Ni6CoFe in P4/mmm, no. 123 by WC => total magnetic moment per atom 1.0 Bohr magnetons per atom
Cu by DFT (r2SCAN) => volume per atom 11 A^3/atom [experiment: volume = 11.83 Å³/atom (diffraction)]